DFT-PBE gives distrontium copper trioxide (Immm, No. 71) a unit-cell parameter a of 3.552 Å, a b lattice parameter of 3.978 Å, a length of lattice vector c of 12.70 Å, a density ρ of 5.308 g/cm^3, an average nearest-neighbor distance of 2.154 Å and a shortest bond length from Cu to its first coordination sphere of 1.965 Å. As measured, Sr2CuO3 (Immm) has a = 3.503, b = 3.916, c = 12.716 Å (diffraction, on the paper's own axes). PW91 gives fluorite-type tin(IV) oxide (Fm-3m, No. 225) (at the lattice parameters of ZrO₂) (remark: doubtful: the gap is so narrow that the bands may be crossed or inverted) a computed VBM–CBM gap of 0.13 eV. Measurements on unstrained SnO2 (rutile, P42/mnm) find a band gap of 3.8 eV (powder, UV-vis-NIR diffuse reflectance). DFT-PBE gives ordered Ga₀.₅Al₀.₅ (R-3m, No. 166) (under +4.5% shear between [1-100] and [0001]) (remark: doubtful) a shortest bond length from Al to its first coordination sphere of 2.899 Å. DFT-PBEsol gives NaInF₄ (sodium indium fluoride) (R-3m, No. 166) a unit-cell parameter a of 3.822 Å, a length of lattice vector c of 18.21 Å, a density ρ of 4.621 g/cm^3 and an average nearest-neighbor distance of 2.180 Å. vdW-DF-cx gives silver tetrafluoroaurate (I4/mcm, No. 140) (+2% (001) biaxial strain) a computed VBM–CBM gap of 0.65 eV. DFT-PBE predicts that Sr₂TiPbO₆ (strontium titanium lead oxide) (P4/mmm, No. 123) has a V/N of 14.2 Å³ per atom. DFT-PBEsol gives RuCoPtSi₆ (ruthenium cobalt platinum silicide) (Imm2, No. 44) (biaxially strained by +1.5% in the (100) plane, cell otherwise fixed) a density of electronic states g(E) within roughly 0.2 eV on either side of the Fermi level of 0.244 states/eV per atom, an E_strain of 7.889 meV atom⁻¹ and a half-trace of the in-plane stress tensor (compression negative) of 5.548 GPa. DFT-PBEsol predicts that NbCo (Pm-3m) has a density of electronic states g(E) within roughly 0.4 eV on either side of the Fermi level of 1.144 states/eV per atom and a largest local magnetic moment (spin contribution) of 1.125 μ_B. PBE+U predicts that Rb₂CoAs₂O₇ (P-42₁m, No. 113) has a largest local magnetic moment (spin contribution) of 2.710 μ_B. rigid-ion Morse (force field) gives SiO2 (P3121) (+2.4% biaxial strain in the (0001) plane) an E_strain of 4.022 meV atom⁻¹ and a half-trace of the in-plane stress tensor (compression negative) of 2.025 GPa. DFT-PBE predicts that Mg₅Zn₂O₇ (magnesium zinc oxide) (I4/mmm, No. 139) ([001] axis strained uniaxially by +2.4%) has a computed min. direct gap of 3.051 eV. GLLB-SC gives Mg₂SnSiN₄ (I-4, No. 82) a directional harmonic mean hole mass ⟨1/mh*⟩⁻¹ of 1.106 m₀. RPBE gives barium metasilicate (Amm2, No. 38) (+1% (001) biaxial strain) an E_strain of 1.790 meV atom⁻¹ and a half-trace of the in-plane stress tensor (compression negative) of 2.003 GPa. DFT (r2SCAN) gives BaSrZrTiO₆ (Pmmm, No. 47) (remark: doubtful: it includes the strain energy of another functional's geometry) a ΔHf of -3.52 eV per atom. DFT-PBEsol predicts that CrFeCo₃Cu₃ intermetallic (P-4m2, No. 115) has a ΔHf of 0.19 eV per atom. LAK gives Ni₇Pt intermetallic (Fm-3m, No. 225) a computed VBM–CBM gap of 0.00 eV. DFT (r2SCAN) gives molybdenum monophosphide (P6₃/mmc, No. 194) a density ρ of 7.297 g/cm^3, an average nearest-neighbor distance of 2.450 Å, a unit-cell parameter a of 3.237 Å, a length of lattice vector c of 12.73 Å and an avg. NN distance at the P site (6 neighbors) of 2.455 Å. As measured, MoP (P-6m2) has a density of 7.5 g/cm³. PET-OMat-S+D3(BJ) (machine-learned potential) predicts that MoSSe (P63mc) (+1.6% uniaxial strain along [1-100], other dimensions held) has a frequency of the lowest Γ-point optical mode (negative values denote imaginary frequencies) of 25.75 cm^-1. DFT-PBEsol gives rock salt vanadium(IV) carbide (Fm-3m, No. 225) (remark: without LO-TO splitting) a top zone-centre optical mode of 573 cm^-1. EAM (force field) gives FeNi2 (I4/mmm) a V/N of 10.5 Å³ per atom. DFT-PBE predicts that Fe₃Co₂Ni intermetallic (Cmmm, No. 65) (+3% (001) biaxial strain) has a V/N of 11.5 Å³ per atom. DFT-PBEsol predicts that half-Heusler titanium nickel stannide (F-43m, No. 216) has a V/N of 16.9 Å³ per atom. In experiments on TiNiSn (F-43m), the volume is 17.44 Å³/atom (diffraction). PBE+U gives Na₂Mn₃O₇ (sodium manganese oxide) (P-1, No. 2) a ΔHf of -1.95 eV per atom. DFT-PBE predicts that YScGaN₃ (yttrium scandium gallium nitride) (P3m1, No. 156) (biaxially strained by -3% in the (0001) plane, cell otherwise fixed) has a frequency of the lowest Γ-point optical mode (negative values denote imaginary frequencies) of 107.0 cm^-1 and an average high-frequency dielectric constant of 9.718. hybrid DFT (HSE06) predicts that Cs2LiYCl6 (P4/mmm) (P4/mmm order with 33% unlike pairs) (remark: doubtful: it includes the strain energy of another functional's geometry) has an energy difference ΔE with respect to the Fm-3m ordered configuration of 70.14 meV atom⁻¹. MACE-MPA-0 (machine-learned potential) predicts that V₃Mn₃Sn₂ intermetallic (Pm, No. 6) has a ΔHf of -0.02 eV per atom. HSE06@PBE gives cubic dimagnesium silicide a computed min. direct gap of 2.551 eV. As measured, it has a smallest direct gap of 2.27 eV (antifluorite, E0 transition at k = 0, tentative assignment, electroreflectance). B3LYP predicts that Ba2ZrTiO6 (Amm2) has a computed VBM–CBM gap of 4.60 eV. As measured, Ba2ZrTiO6 (alloy, Pm-3m) has a band gap of 3.3 eV (diffuse reflectance). DFT-PBE gives CuNi3Sn2Bi (Cm) a ΔHf of 0.06 eV per atom. DFT-PBEsol gives Ge3Si3N8 (P-6) (-2% biaxial strain in the (0001) plane) a unit-cell parameter a of 7.680 Å, a length of lattice vector c of 3.024 Å, a density ρ of 4.453 g/cm^3, an average nearest-neighbor distance of 1.749 Å, a shortest bond length from Si to its first coordination sphere of 1.713 Å and a maximum first-shell Si–neighbour separation r_max of 1.749 Å. PBE+D3(BJ) gives CdSn₅O₆ (cadmium tin oxide) (Cm, No. 8) a ΔHf of -1.28 eV per atom. PBE0@PBE gives LuAlO3 (Imma) (+3% shear strain between [100] and [010]) a computed VBM–CBM gap of 7.16 eV.